- orthorhombic barium hafnium rhodium phosphide BaHfRhP2 (F222): r2SCAN-L density of states within about 0.4 eV of the Fermi level 0.411 states/eV per atom
- trigonal PtS3TeV (P3m1): r2SCAN+rVV10 density of states within about 0.2 eV of the Fermi level 0.337 states/eV per atom, spin polarisation near the Fermi level 77.87 %, largest spin moment on one atom 1.455 μB
- tetragonal intermetallic Ag2CuSn (P4/mmm): r2SCAN+SOC density of states within about 0.2 eV of the Fermi level 0.288 states/eV per atom, mean Fermi velocity 11.52 10⁵ m/s
- tetragonal vanadium molybdenum boride VMo2B2 (P4/mbm): PET-OMAD-S (machine-learned potential) volume 10.6 Å³ per atom
- rhombohedral ordered CaS0.5Te0.5 (R3m): PET-OMAD-S (machine-learned potential) volume 35.8 Å³ per atom
- tetragonal titanium chromium nitride TiCrN (P4/nmm): r2SCAN+rVV10 formation energy -1.24 eV per atom
- rhombohedral AsB4N2P (R3m), +0.8% uniaxial strain along [11-20]: r²SCAN (remark: without LO-TO splitting) highest zone-center phonon 1087 cm⁻¹
- orthorhombic ordered Sc0.75In0.25N (Pmmm): GGA-PBEsol shear modulus (Hill average) 137.4 GPa, Young's modulus (Hill average) 336.7 GPa, Poisson's ratio (Hill average) 0.225, longitudinal speed of sound in a polycrystal 8.379 km/s, transverse speed of sound in a polycrystal 4.989 km/s
- orthorhombic Ag2Se3Si (Imm2): HSE12+SOC calculated smallest direct gap 0.944 eV
- rhombohedral As2SiZn (R3m): r²SCAN lattice constant a 3.957 Å, lattice constant c 19.28 Å, density 4.638 g/cm³, mean distance to the nearest neighbour 2.355 Å, shortest distance from Zn to its first shell of neighbours 2.369 Å, longest distance from Zn to its first shell of neighbours 2.533 Å; vs measured: As2SiZn (chalcopyrite, I-42d): density 4.7 g/cm³
- trigonal ordered In0.5Ga0.5As0.75Sb0.25 (P3m1), +0.5% biaxial strain in the (0001) plane: DFT-LDA energy relative to the unstrained cell 0.517 meV/atom, mean in-plane stress, positive in tension 0.615 GPa
- orthorhombic potassium barium bismuth oxide KBa2BiO5 (Immm): GGA-PBEsol shear modulus (Hill average) 25.82 GPa, Young's modulus (Hill average) 69.51 GPa, Poisson's ratio (Hill average) 0.346, longitudinal speed of sound in a polycrystal 4.278 km/s, transverse speed of sound in a polycrystal 2.075 km/s
- rock-salt CaTe (Fm-3m), -3.6% biaxial strain in the (001) plane: GGA-PBEsol volume 29.4 Å³ per atom; vs measured: unstrained CaTe (Fm-3m): volume 31.93 Å³/atom (diffraction)
- trigonal Al3As2P (P3m1), -1% uniaxial strain along [1-100]: PET-OMAD-S (machine-learned potential) volume 21.9 Å³ per atom
- monoclinic intermetallic PtAu5 (C2/m), at 8 GPa: HSE12 volume 16.4 Å³ per atom
- tetragonal InPS4 (I-4), +1.5% uniaxial strain along [001], other dimensions held: DFT-LDA energy relative to the unstrained cell 0.365 meV/atom, uniaxial stress, positive in tension 0.601 GPa
- ZrNbVN3 (Cm): PET-OMAD-S (machine-learned potential) shear modulus (Hill average) 174.8 GPa, Young's modulus (Hill average) 432.6 GPa, Poisson's ratio (Hill average) 0.237, longitudinal speed of sound in a polycrystal 8.300 km/s, transverse speed of sound in a polycrystal 4.871 km/s, elastic Debye temperature 736.4 K
- tetragonal silver cadmium aluminum sulfide AgCd2AlS4 (I-42m): r²SCAN electron effective mass 0.20 electron masses
- ZrHf3Al2C2 (P3m1): PET-OMAD-S (machine-learned potential) lowest optical phonon at the zone centre (negative if imaginary) 52.41 cm⁻¹
- orthorhombic intermetallic Nb5Cr (Cmmm): optB86b-vdW calculated band gap 0.00 eV
- rhombohedral magnesium indium selenide MgIn2Se4 (R-3m): HSE06+D3(BJ) calculated band gap 1.33 eV
- Lu (P63/mmc), +2% biaxial strain in the (11-20) plane: r²SCAN lowest optical phonon at the zone centre (negative if imaginary) 64.94 cm⁻¹, electron-phonon coupling constant λ 0.687, electrons' mean free path at 300 K 2.124 nm; vs measured: unstrained Lu (P63/mmc): electron–phonon coupling constant 0.31
- rhombohedral intermetallic LaRhCo2 (R-3m): optPBE-vdW magnetic moment 0.48 μB per atom
- tetragonal Ga2S2Se (I4_1md): GGA-PBEsol volume 24.3 Å³ per atom
- CoAg3Zn4 (P4/mmm): r2SCAN-L calculated band gap 0.00 eV
- rhombohedral mercury hafnium fluoride HgHfF6 (R-3): r²SCAN (remark: doubtful: it relaxed to a cell whose proportions differ from the given one's by over 8%) static dielectric constant 8.6
- rhombohedral ordered Hg0.8Zn0.2S0.4Te0.6 (R3m): Stillinger-Weber (force field) lowest optical phonon at the zone centre (negative if imaginary) 24.50 cm⁻¹
- Ra2AsI (R-3m): r²SCAN calculated smallest direct gap 1.573 eV
- tetragonal intermetallic LaZr2Ga2 (I4/mmm): GGA-PBEsol volume 22.8 Å³ per atom
- trirutile-type MgO6Ta2, -3% biaxial strain in the (001) plane: GGA-PBEsol calculated band gap 3.09 eV; vs measured: MgO6Ta2 (P42/mnm): optical gap 4.28 eV (at an unstated temperature, from the absorption edge in transmission, on a single crystal)
- La2CoGa (R3m): DFT-LDA (remark: doubtful: the average over energy may be far from the value at the Fermi level itself, and can even change the other way) density of states within about 0.2 eV of the Fermi level 0.902 states/eV per atom
- RuAuZnSn (F-43m): r2SCAN+SOC formation energy 0.11 eV per atom